DFT results

compound  space group  method  result  measured
Pd2EuSi2  I4/mmm  r2SCAN+D4  Eu spin moment 6.70 Bohr magnetons  -
cubic Laves phase Rh2Ho  -  r2SCAN+D4  mean atomic volume 17.1 Å^3/atom  volume = 17.06 Å³/atom (diffraction)
IrGe  Pnma  AM05  mean atomic volume 15.3 Å^3/atom  volume = 15.37 Å³/atom (diffraction)
SrHI3O9  P2_1/c  DFT (PBE)  a 7.231 angstrom; unit-cell edge length b 16.593 angstrom; c lattice constant 7.533 angstrom; interaxial angle β 92.26 deg  -